Computed values

When monoclinic NbV5N3 [Cm] is calculated with DFT (LDA) (remark: doubtful: it includes the strain energy of another functional's geometry), the energy of mixing from Nb2N and V2N in the P-31m structure is 38.00 meV/atom.
We ran DFT-r2SCAN on orthorhombic TaNiB [Cmcm] and found that its resistivity at 300 K is 20.1 μΩ cm.
We ran DFT-r2SCAN on tetragonal Pd4Ni [I4/mmm] (under uniaxial strain of +2% in the [110] direction) and found that its magnetic moment is 0.47 μB/atom.
When CrB-type NbB (ε_biax = -0.8% in the (001) plane) is calculated with AM05, the density of states within about 0.2 eV of the Fermi level is 0.230 states/eV per atom, the mean Fermi velocity is 6.086 10⁵ m/s, the energy relative to the unstrained cell is 2.856 meV/atom and the mean in-plane stress, positive in tension is -5.046 GPa.
When TaNbW6 [P4/mmm] is calculated with DFT-r2SCAN, the lattice constant a is 4.517 Å, the lattice constant c is 6.391 Å, the density is 17.53 g/cm³ and the mean distance to the nearest neighbour is 2.766 Å.
When HBr phase III (1.5 GPa) is calculated with optB86b-vdW (remark: without LO-TO splitting), the highest zone-center phonon is 2087 cm-1.
We ran r²SCAN+D3(BJ)-ATM on tetragonal Ca3AlO4F [I4/mcm] and found that its lowest optical phonon at the zone centre (negative if imaginary) is 64.09 cm⁻¹, its mean electronic relative permittivity is 3.241, its long-wavelength refractive index (mean over directions) is 1.800 and its birefringence (extraordinary less ordinary index) is -0.006.
When half-Heusler TiIrAs is calculated with MS0, the volume is 17.0 Å³/atom.
We ran DFT-r2SCAN on Ta2AuAl [Cmm2] (on the lattice of Ta2AuZn) and found that its electrons' mean free path at 300 K is 7.656 nm.
When Bi2Se3 [C2/m] is calculated with PET-OMat-S+D3(BJ) (machine-learned potential), the volume is 28.4 Å³/atom. Measurements on Bi2Se3 (R-3m) find a volume of 28.38 Å³/atom (diffraction).
We ran DFT-r2SCAN on Mg4PdAg [P4/mmm] and found that its resistivity times mean free path, ρλ (along c) is 11.38 10⁻¹⁶ Ω m².
When BaLiCuSi [R3m] (on the lattice of BaPdCuSi) is calculated with DFT-PBEsol, the resistivity at 300 K is 38.6 μΩ cm.
We ran DFT-PBEsol on tetragonal VTa2NbC4 [P4/mmm] and found that its bulk modulus is 328 GPa.
We ran PBEsol+D3(BJ) on trigonal InGaAlAs3 [P3m1] (under uniaxial strain of +3% in the [0001] direction) and found that its energy relative to the unstrained cell is 7.750 meV/atom and its uniaxial stress, positive in tension is 3.525 GPa.
We ran r²SCAN+rVV10 on monoclinic MoSSe [P2_1/m] and found that its computed band gap is 0.00 eV. As measured, MoSSe (Janus 1H monolayer, P3m1) has an optical gap of 1.75 eV (monolayer, 77 K, photoluminescence).
When BaSn2 [Pnma] is calculated with DFT-r2SCAN, the density is 5.563 g/cm³, the mean distance to the nearest neighbour is 3.168 Å, the lattice constant a is 9.791 Å, the lattice constant b is 7.320 Å, the lattice constant c is 12.49 Å and the mean distance from the Sn site to its 3 nearest neighbours is 2.948 Å.